DFT results

When Zn₂PCl (space group P3m1) is calculated with hybrid DFT (HSE06), the theoretical bandgap energy is 0.46 eV.
When Pd3Bi2Se2 (space group C2/m) is calculated with PW91, the theoretical bandgap energy is 0.00 eV. When it is measured, the band gap is 0 eV (a metal, no gap).
When the Sb_Te defect in ordered MgS₀.₇₅Te₀.₂₅ (space group P3m1) (sublattice concentration 1/4) is calculated with DFT-PBEsol, the lattice parameter a is 4.095 Å, the c is 13.68 Å, the doped-site bond distance d_avg, averaged over the 4 nearest neighbours is 2.729 Å and the relative change in volume per atom is -0.328 %.
When the Bi_Hf defect (6-fold site) in Hf₂Zr₂N₃ (space group R3m) (sublattice concentration 1/8) is calculated with PET-OMAD-S (machine-learned potential), the substitution energy E_sub is 6.50 eV.
When a (001) film of CaBi₂ (thickness of about 9 Å, with substitution of the outermost Ca by Ba) is calculated with DFT (r2SCAN) (remark: doubtful), the density of states within about 0.2 eV of the Fermi energy is 0.388 states/eV per atom.
When a sheet of paraguanajuatite (bismuth selenide) (3 monolayers) is calculated with HSE06@PBE, the theoretical bandgap energy is 0.87 eV. Experiment gives Bi2Se3 (tetradymite-type, 6 quintuple layers, R-3m) an optical gap of 0.5 eV (few layers, film, 6 layers, optical absorption).
When the (100) surface of CaMnO3 (space group Pnma) (5.4 Å film) is calculated with DFT-PBE (remark: not the ground state), the total magnetic moment per atom is 0.60 μB/atom.
We ran DFT-PBE on the Fᵢ⁰ defect in In₂AlN₃ (space group P3m1) (supercell size: 36 atoms, reference: pure elements) and found that its defect formation enthalpy ΔHf is -1.39 eV.
When HfSSe (space group P2/m) is calculated with r2SCAN+D3(BJ), the mean atomic volume is 23.7 Å³/atom.
We ran revPBE on a (010) film of Zr₃RuW₂Si₃ (t_film ≈ 12 Å, surface ∥ parent {10-10}_hex, Pt replacing the outermost Si) and found that its density of states within about 0.2 eV of the Fermi energy is 0.707 states/eV per atom.
When Pb substituting for Ga in Sr2GaAl2Ge (space group Pmm2) (1 in 4) is calculated with DFT-PBEsol, the lattice parameter a is 4.381 Å, the b is 4.710 Å, the c is 7.565 Å, the doped-site bond distance d_avg, averaged over the 3 nearest neighbours is 2.663 Å and the relative change in volume per atom is 1.576 %.
When HfTiN (space group Cmmm) is calculated with PET-OMat-S (machine-learned potential), the lowest Γ-point phonon frequency excluding acoustic modes (imaginary reported as negative) is 71.62 cm^-1.
We ran optB86b-vdW on the (010) TiTaSiGe surface (space group Cm) (7.1 Å slab) and found that its work function φ is 4.44 eV.
We ran DFT-PBEsol on cadmium aluminum selenide (space group C2) and found that its mean atomic volume is 25.3 Å³/atom. In experiments on CdAl2Se4 (I-4), the volume is 25.20 Å³/atom (diffraction).
When SnO2 (space group P3121) is calculated with PBE+D3(BJ), the mean atomic volume is 16.4 Å³/atom. When SnO2 (P42/mnm) is measured, the volume is 11.92 Å³/atom (diffraction).
We ran PBEsol+D3(BJ) on a sheet of SnSeTe (space group P3m1) (4 layers) and found that its theoretical bandgap energy is 0.00 eV.
When the (001) surface of Mn2Fe3 (space group C2/m) (13.3 Å film) is calculated with DFT-PBEsol, the total magnetic moment per atom is 1.88 μB/atom.
When the (001) scheelite-type hafnium germanate surface (5.2 Å slab) is calculated with MACE-MPA-0 (machine-learned potential), the surface energy γ is 0.86 J/m^2.
When the (101̄0) wurtzite cadmium telluride surface (15.9 Å slab) is calculated with PBE+D3(BJ), the ionization energy is 5.23 eV. Experiment gives CdTe (F-43m) an ionisation energy of 5.72 eV.
We ran DFT (LDA) on the v_Si⁰ defect (site 2 of 3) in ordered Sn₀.₂₅Si₀.₂₅Ge₀.₅ (space group P1) (24 atoms/cell) and found that its mean outward displacement of first-shell atoms from the defect site is -0.538 Å and its maximum host-atom displacement is 2.135 Å.
When TaMoS₂Se₂ (space group P6̄m2) is calculated with r2SCAN+rVV10, the density of states within about 0.4 eV of the Fermi energy is 0.420 states/eV per atom.
We ran RPBE on the v_Sn⁰ defect in ordered Sn₀.₁₂₅Ge₀.₈₇₅ (space group P4̄3m) (32 atoms/cell) and found that its density of states within about 0.4 eV of the Fermi energy is 0.260 states/eV per atom.
We ran MACE-MPA-0 (machine-learned potential) on the v_Ta⁰ defect (site 1 of 2) in LuScTa₂O₈ (space group P2) (supercell size: 24 atoms, reference: pure elements) and found that its defect formation enthalpy ΔHf is 17.63 eV.
We ran PET-MAD-S 1.6+D3(BJ) (machine-learned potential) on SnPtS2Se2 (space group Pm) and found that its ΔHf is -0.50 eV atom⁻¹.